crystal & symmetry & theory & result & expt. \\
\hline
fcc Ir & Fm-3m & CHGNet 0.3.0 (machine-learned potential) & G$_{Hill}$ 76.32 GPa; Young's modulus (Voigt–Reuss–Hill average) 213.5 GPa; elastic tensor component C$_{11}$ 432.4 GPa; elastic tensor component C$_{12}$ 309.7 GPa; elastic tensor component C$_{44}$ 88.31 GPa; Poisson's ratio (Voigt–Reuss–Hill average) 0.399 & shear modulus = 220 GPa (298 K), Young's modulus = 517 GPa, C11 = 590 GPa (fcc), C12 = 242 GPa (fcc, 298 K), C44 = 256 GPa (single crystal, 300 K), Poisson's ratio = 0.26 (fcc, 298 K, annealed) \\
Pb$_5$C$_4$Ge & R3m, #160 & PET-MAD-S 1.6 (machine-learned potential) & G$_{Hill}$ 30.47 GPa; Young's modulus (Voigt–Reuss–Hill average) 79.45 GPa; elastic tensor component C$_{11}$ 116.5 GPa; elastic tensor component C$_{12}$ 42.29 GPa; elastic tensor component C$_{13}$ 42.35 GPa; elastic tensor component C$_{33}$ 120.9 GPa & - \\
HfSSe & P3m1, #156 & rev-vdW-DF2 & G$_{Hill}$ 25.79 GPa; Young's modulus (Voigt–Reuss–Hill average) 62.59 GPa; elastic tensor component C$_{11}$ 130.3 GPa; elastic tensor component C$_{12}$ 25.51 GPa; elastic tensor component C$_{13}$ 8.61 GPa & - \\
Tl$_2$Ga$_2$Se$_3$Te & P3m1, #156 & PET-OMAD-S+D3(BJ) (machine-learned potential) & G$_{Hill}$ 18.55 GPa; Young's modulus (Voigt–Reuss–Hill average) 47.55 GPa; elastic tensor component C$_{11}$ 70.96 GPa; elastic tensor component C$_{12}$ 26.21 GPa; elastic tensor component C$_{13}$ 17.04 GPa; elastic tensor component C$_{33}$ 65.48 GPa & - \\
MgHg2STe2 & P3m1 & DFT (PBEsol) & G$_{Hill}$ 12.98 GPa; Young's modulus (Voigt–Reuss–Hill average) 35.41 GPa; elastic tensor component C$_{11}$ 64.52 GPa; elastic tensor component C$_{12}$ 34.70 GPa; elastic tensor component C$_{13}$ 30.49 GPa; elastic tensor component C$_{33}$ 70.01 GPa & - \\
TiSiO4 & I-4 & rigid-ion Morse (force field) & G$_{Hill}$ 34.40 GPa; Young's modulus (Voigt–Reuss–Hill average) 93.34 GPa; elastic tensor component C$_{11}$ 132.7 GPa; elastic tensor component C$_{12}$ 96.48 GPa; elastic tensor component C$_{44}$ 52.79 GPa; Poisson's ratio (Voigt–Reuss–Hill average) 0.357 & - \\
VPt$_2$Si$_3$ & Pmc2$_1$, #26 & PET-OMAD-S (machine-learned potential) & G$_{Hill}$ 92.34 GPa; Young's modulus (Voigt–Reuss–Hill average) 237.6 GPa; Poisson's ratio (Voigt–Reuss–Hill average) 0.286; polycrystalline longitudinal elastic wave velocity v$_l$ 5.466 km s⁻¹; S-wave velocity of the polycrystalline material 2.991 km s⁻¹; θ$_D$^el 411.1 K & - \\
HfTiS$_4$ & P-3m1, #164 & PET-OMat-S+D3(BJ) (machine-learned potential) & G$_{Hill}$ 29.32 GPa; Young's modulus (Voigt–Reuss–Hill average) 71.39 GPa; elastic tensor component C$_{11}$ 130.6 GPa; elastic tensor component C$_{12}$ 28.99 GPa; elastic tensor component C$_{13}$ 11.52 GPa; elastic tensor component C$_{33}$ 53.92 GPa & - \\
In$_4$As$_3$P & P-43m, #215 & PBE+D3 & G$_{Hill}$ 25.57 GPa; Young's modulus (Voigt–Reuss–Hill average) 66.55 GPa; elastic tensor component C$_{11}$ 78.09 GPa; elastic tensor component C$_{12}$ 44.58 GPa; elastic tensor component C$_{44}$ 33.95 GPa & - \\
OsPb & P2$_1$3, #198 & DFT (LDA) & G$_{Hill}$ 27.37 GPa; Young's modulus (Voigt–Reuss–Hill average) 77.85 GPa; elastic tensor component C$_{11}$ 213.3 GPa; elastic tensor component C$_{12}$ 143.9 GPa; elastic tensor component C$_{44}$ 23.34 GPa; Poisson's ratio (Voigt–Reuss–Hill average) 0.422 & - \\
zinc-blende cadmium sulphide & - & PBE+D3(BJ) & G$_{Hill}$ 15.72 GPa; Young's modulus (Voigt–Reuss–Hill average) 43.33 GPa; elastic tensor component C$_{11}$ 70.40 GPa; elastic tensor component C$_{12}$ 53.77 GPa; elastic tensor component C$_{44}$ 24.05 GPa & CdS (P63mc): Young's modulus = 45 GPa; CdS (hexagonal, P63mc): shear modulus = 15 GPa (polycrystal, 293 K) \\
YLuTa$_2$O$_8$ & C2, #5 & MACE-MPA-0 (machine-learned potential) & G$_{Hill}$ 71.05 GPa; Young's modulus (Voigt–Reuss–Hill average) 185.3 GPa; Poisson's ratio (Voigt–Reuss–Hill average) 0.304; polycrystalline longitudinal elastic wave velocity v$_l$ 5.460 km s⁻¹; S-wave velocity of the polycrystalline material 2.898 km s⁻¹; θ$_D$^el 417.4 K & - \\
V$_2$RuNiSi$_2$ & R3m, #160 & PET-OMat-S (machine-learned potential) & G$_{Hill}$ 61.22 GPa; Young's modulus (Voigt–Reuss–Hill average) 163.1 GPa; elastic tensor component C$_{11}$ 242.1 GPa; elastic tensor component C$_{12}$ 121.7 GPa; elastic tensor component C$_{13}$ 115.1 GPa; elastic tensor component C$_{33}$ 266.6 GPa & - \\
TaNb3C4 & P-6m2 & PET-OMAD-S (machine-learned potential) & G$_{Hill}$ 77.07 GPa; Young's modulus (Voigt–Reuss–Hill average) 208.3 GPa & - \\
TaSi2CGe2 & P3m1 & PET-OMat-S (machine-learned potential) & G$_{Hill}$ 23.82 GPa; Young's modulus (Voigt–Reuss–Hill average) 66.30 GPa; elastic tensor component C$_{11}$ 116.1 GPa; elastic tensor component C$_{12}$ 98.14 GPa; elastic tensor component C$_{13}$ 70.33 GPa; elastic tensor component C$_{33}$ 227.8 GPa & - \\
Pb$_5$STe$_4$ & I4/mmm, #139 & GFN1-xTB (tight binding) & G$_{Hill}$ 43.01 GPa; Young's modulus (Voigt–Reuss–Hill average) 111.8 GPa; elastic tensor component C$_{11}$ 139.3 GPa; elastic tensor component C$_{12}$ 118.3 GPa; elastic tensor component C$_{13}$ 4.40 GPa; elastic tensor component C$_{33}$ 306.6 GPa & - \\
calcite-type GaBO3 & R-3c & DFT (PBEsol) & G$_{Hill}$ 107.2 GPa; Young's modulus (Voigt–Reuss–Hill average) 273.3 GPa; elastic tensor component C$_{11}$ 427.6 GPa; elastic tensor component C$_{12}$ 160.4 GPa; elastic tensor component C$_{13}$ 108.7 GPa & - \\
GeSi$_3$C$_3$Sn & R3m, #160 & PET-OMAD-S (machine-learned potential) & G$_{Hill}$ 78.65 GPa; Young's modulus (Voigt–Reuss–Hill average) 198.4 GPa; elastic tensor component C$_{11}$ 233.7 GPa; elastic tensor component C$_{12}$ 79.51 GPa; elastic tensor component C$_{13}$ 81.88 GPa; elastic tensor component C$_{33}$ 300.6 GPa & - \\
Hg$_2$Sn$_2$S$_3$Te & Pmmm, #47 & PET-OMat-S (machine-learned potential) & G$_{Hill}$ 19.37 GPa; Young's modulus (Voigt–Reuss–Hill average) 51.57 GPa & - \\
InAl$_2$P$_3$ & I-4m2, #119 & PET-MAD-S 1.6+D3(BJ) (machine-learned potential) & G$_{Hill}$ 40.63 GPa; Young's modulus (Voigt–Reuss–Hill average) 103.6 GPa; elastic tensor component C$_{11}$ 139.5 GPa; elastic tensor component C$_{12}$ 31.59 GPa; elastic tensor component C$_{13}$ 59.04 GPa; elastic tensor component C$_{33}$ 112.4 GPa & - \\
ZrSn2GeO8 & Cmm2 & SevenNet-0 (machine-learned potential) & G$_{Hill}$ 89.13 GPa; Young's modulus (Voigt–Reuss–Hill average) 230.0 GPa; Poisson's ratio (Voigt–Reuss–Hill average) 0.290; polycrystalline longitudinal elastic wave velocity v$_l$ 7.038 km s⁻¹; S-wave velocity of the polycrystalline material 3.828 km s⁻¹; θ$_D$^el 554.7 K & - \\
Li5InN2Te & P4/mmm & PET-OMat-S (machine-learned potential) & G$_{Hill}$ 25.67 GPa; Young's modulus (Voigt–Reuss–Hill average) 64.18 GPa; elastic tensor component C$_{11}$ 59.42 GPa; elastic tensor component C$_{12}$ 26.86 GPa; elastic tensor component C$_{13}$ 23.03 GPa; elastic tensor component C$_{33}$ 144.3 GPa & - \\
Cr$_2$HfCN$_2$ & P3m1, #156 & MACE-MPA-0 (machine-learned potential) & G$_{Hill}$ 31.55 GPa; Young's modulus (Voigt–Reuss–Hill average) 89.16 GPa; elastic tensor component C$_{11}$ 298.5 GPa; elastic tensor component C$_{12}$ 117.0 GPa; elastic tensor component C$_{13}$ 101.3 GPa; elastic tensor component C$_{33}$ 301.4 GPa & - \\
Al$_5$GaAs$_6$ & P31m, #157 & DFT (PBE) & G$_{Hill}$ 38.86 GPa; Young's modulus (Voigt–Reuss–Hill average) 97.50 GPa; elastic tensor component C$_{11}$ 123.2 GPa; elastic tensor component C$_{12}$ 43.86 GPa; elastic tensor component C$_{13}$ 30.19 GPa & - \\